Calculated properties

cubic BaPt4Cd (F-43m) (biaxially strained by -1% in the (001) plane) was studied in PET-MAD-S 1.6 (machine-learned potential), where its mean atomic volume equals 19.4 Å3/atom.
Within r²SCAN+D3(BJ), monoclinic ZrTiTe4 (C2/m) is found to have a mean atomic volume of 29.0 Å3/atom.
Within PET-OMat-S (machine-learned potential), tetragonal Al2PtPd (P4/mmm) is found to have a mean atomic volume of 14.7 Å3/atom.
Within PBEsol, tetragonal Zn3SnTe4 (I-42m) is found to have a mean atomic volume of 31.6 Å3/atom.
cubic PdPtIn2 (Fm-3m) was studied in HSE12s, where its mean atomic volume equals 17.5 Å3/atom.
Mg2In2I3BrCl2 (Fmmm) was studied in TPSSh, where its mean atomic volume equals 31.7 Å3/atom.
orthorhombic La4CuIn3 (Pmm2) (+1% [010] uniaxial strain) was studied in r²SCAN+D3(BJ), where its mean atomic volume equals 30.5 Å3/atom.
α-Ga2O3 (R-3c) was studied in BLYP, where its mean atomic volume equals 10.6 Å3/atom. Experiment gives Ga2O3 (C2/m) a volume of 10.44 Å³/atom (273 K, diffraction).
cubic V3SnN (Pm-3m) was studied in GAM, where its mean atomic volume equals 13.0 Å3/atom.
Within LDA, cubic Ti2GaAl (Fm-3m) is found to have a mean atomic volume of 15.0 Å3/atom.
Within r²SCAN, ScZr2N (Cmmm) is found to have a mean atomic volume of 18.3 Å3/atom.
Hf2MoN3 (Immm) was studied in HSE06, where its mean atomic volume equals 11.1 Å3/atom.
Within PBEsol, Ag3BiSe4 (P-43m) is found to have a mean atomic volume of 27.3 Å3/atom.
Within r²SCAN, rhombohedral Zr3Si4C7 (R3m) is found to have a mean atomic volume of 12.9 Å3/atom.
Within PBEsol, tetragonal Hg2SSe (I4_1/amd) (P = 2 GPa) is found to have a mean atomic volume of 21.0 Å3/atom.
trigonal Zn6SSeTe4 (P3m1) was studied in r²SCAN, where its mean atomic volume equals 26.1 Å3/atom.
tetragonal NaCuMgSnSe4 (I-4) was studied in vdW-DF-C09, where its mean atomic volume equals 27.1 Å3/atom.
trigonal Sc2Tl2SSe3 (P3m1) was studied in PBEsol, where its mean atomic volume equals 24.2 Å3/atom.
Sn2GeSi2 (R-3m) was studied in TM, where its mean atomic volume equals 25.5 Å3/atom.
orthorhombic CaS3 (Aea2) (biaxially strained by -1.5% in the (001) plane) was studied in vdW-DF2, where its mean atomic volume equals 23.6 Å3/atom.
Within LDA, perovskite KZnF3 (Pm-3m) (P = 5 GPa) is found to have a mean atomic volume of 11.9 Å3/atom. Experiment gives KZnF3 (Pm-3m) at ambient pressure a volume of 13.29 Å³/atom (diffraction).
Within r²SCAN, cubic LiScPtSn (F-43m) (biaxially strained by +3% in the (001) plane) is found to have a mean atomic volume of 17.6 Å3/atom.
Within PBEsol, orthorhombic LiGaSTe (I2_12_12_1) is found to have a mean atomic volume of 23.9 Å3/atom.
Within revPBE0, trigonal TlCdRhI6 (P312) is found to have a mean atomic volume of 42.4 Å3/atom.